AsGa₂Sb in #31, (010) facet, 16.7 Å film
functional: HISS
calculated band gap: 1.2 eV
measured: bulk GaAs0.5Sb0.5 (alloy, F-43m): band gap 0.81 eV

Al₃CoRh₂ in #123, (110) facet, 8.3 Å film
functional: HISS
density of states N(E) averaged over approximately E_F ± 0.2 eV: 0.219 states/eV per atom
spin polarization near the Fermi level: 0.80 %
largest local magnetic moment (spin contribution): 1.652 Bohr magnetons

BaCa₂Sn in #63, (001) facet, 9.0 Å film
functional: GGA-PBEsol
work function: 2.4 eV

L12 CoPt₃, (111) facet, 11.1 Å film
functional: HSE
work function: 5.3 eV

N₂TeU₂ in #139, sulfur substituting for nitrogen (S(N)), 1 in 10
functional: MACE-MPA-0 (machine-learned potential)
substitution energy E_sub: 2.3 eV

La3Ga3Al in P-1, Gd substituting for La (next to 4 Al and 7 Ga), 1 in 12
functional: HSE
density of states N(E) averaged over approximately E_F ± 0.4 eV: 0.489 states/eV per atom
spin polarization near the Fermi level: 23.33 %
total spin moment m_s of the cell: 11.49 Bohr magnetons
largest local magnetic moment (spin contribution): 7.352 Bohr magnetons

BaMg2Bi2 in I4/mmm
functional: r²SCAN
mean atomic volume: 33 A^3/atom
measured: BaMg2Bi2 (P-3m1): volume 33.63 Å³/atom (diffraction)

HfO₄Zn₂ in #12, antimony substituting for zinc (Sb(Zn)), 1 in 10
functional: HSE
substitution energy E_sub: 3.4 eV

Sc5ZrAu4 in P4/mmm
functional: SOGGA
density of states N(E) averaged over approximately E_F ± 0.2 eV: 0.918 states/eV per atom

AsPd₁₄Zn in #38, neutral zinc antisite on the palladium site (Zn(Pd)) (site 1 of 7), 32-atom cell
functional: HSE
density of states N(E) averaged over approximately E_F ± 0.4 eV: 0.642 states/eV per atom

Ca₅Mg₄Y in #123, (110) facet, 8.2 Å film
functional: LDA
remark: doubtful
density of states N(E) averaged over approximately E_F ± 0.2 eV: 1.057 states/eV per atom

C₂N₄Si in #224, nickel substituting for carbon (Ni(C)), 1 in 16
functional: r²SCAN
substitution energy E_sub: 4.2 eV

AlY₈ in #139
functional: PET-OMat-S (machine-learned potential)
ΔE_f: 0.0 eV/atom

Al₂Cu₃GaSe₆ in #5, sulfur substituting for selenium (S(Se)) (site 4 of 6), 1 in 12
functional: HSE
remark: doubtful: it includes the strain energy of another functional's geometry
substitution energy E_sub: -0.2 eV

AgGa₂IS₃ in #8, nitrogen substituting for sulfur (N(S)) (next to 2 Ag and 2 Ga), 1 in 15
functional: GGA-PBEsol
remark: doubtful: it relaxed to a cell whose proportions differ from the given one's by over 8%
total spin moment m_s of the cell: 0.914 Bohr magnetons
largest local magnetic moment (spin contribution): 0.214 Bohr magnetons

HfIr₂Mn in #225
functional: r²SCAN
lattice parameter a: 6.331 angstrom

BrNZn₂ in #33, (100) facet, 12.4 Å film
functional: PET-OMAD-S (machine-learned potential)
γ_surf: 0.6 J m-2

Cs2SnHgBr6 in R-3, (11-20) surface, 12.0 Å film
functional: HISS
remark: doubtful: it includes the strain energy of another functional's geometry
γ_surf: 0.1 J m-2

Cu₇Ni in #10, neutral nickel monovacancy (V(Ni)), 32-atom cell
functional: vdW-DF-C09
density of states N(E) averaged over approximately E_F ± 0.4 eV: 0.417 states/eV per atom

F₂O₄Pb₂Se in #15, nitrogen substituting for oxygen (N(O)) (site 1 of 2), 1 in 16
functional: r²SCAN+rVV10
total spin moment m_s of the cell: 1 Bohr magnetons
largest local magnetic moment (spin contribution): 0.654 Bohr magnetons

Mg₂OS in #59, arsenic substituting for sulfur (As(S)), 1 in 8
functional: GGA-PBEsol
total spin moment m_s of the cell: 1 Bohr magnetons
largest local magnetic moment (spin contribution): 0.347 Bohr magnetons

Ti2W3 in R-3m
functional: EAM (force field)
mean atomic volume: 17 A^3/atom

Ga₃InSSe₃, nanosheet
functional: HISS
E_vac − E_CBM: 3.7 eV

In₂Pt₃ in #194, hafnium substituting for indium (Hf(In)) (site 2 of 3), 1 in 16
functional: r²SCAN+SOC
remark: doubtful: it includes the strain energy of another functional's geometry
substitution energy E_sub: -1.1 eV

CuNb₂ in #140, (101) facet, 7.6 Å film
functional: HSE
density of states N(E) averaged over approximately E_F ± 0.2 eV: 0.913 states/eV per atom

MgTaIrZn in F-43m, (110) surface, 8.9 Å film
functional: r²SCAN
γ_surf: 1.9 J m-2

Co4AgAl5 in P4/mmm, (110) surface, 4.0 Å film
functional: GGA-PBEsol
density of states N(E) averaged over approximately E_F ± 0.2 eV: 1.328 states/eV per atom

HfN₅Ti₄ in #139, zirconium substituting for hafnium (Zr(Hf)), 1 in 5
functional: r²SCAN
density of states N(E) averaged over approximately E_F ± 0.4 eV: 0.412 states/eV per atom

Cu7GaAl4 in P-1, (001) surface, 12.6 Å film
functional: GGA-PBEsol
work function: 4.6 eV

LaFe in R-3m
functional: r²SCAN
remark: doubtful: it relaxed to a cell whose proportions differ from the given one's by over 8%
C12: 20.90 GPa
C13: 11.80 GPa
C33: 18.03 GPa
C44: 11.96 GPa
largest local magnetic moment (spin contribution): 2.673 Bohr magnetons
Hill-averaged Poisson ratio: 0.261

IrRuW₂ in #12
functional: GGA-PBEsol
density of states N(E) averaged over approximately E_F ± 0.4 eV: 0.859 states/eV per atom
mixing energy relative to WIr and WRu in the Pmma structure: -9.245 meV per atom

Mo₃NbS₄Se₄ in #25, antimony substituting for selenium (Sb(Se)) (next to 3 Mo), 1 in 8
functional: r²SCAN+D3(BJ)
lattice parameter a: 3.294 angstrom
unit-cell parameter b: 12.44 angstrom
c-axis length: 5.701 angstrom
average of the 3 shortest interatomic distances from the doping site: 2.745 angstrom
change in cell volume per atom: 0.057 %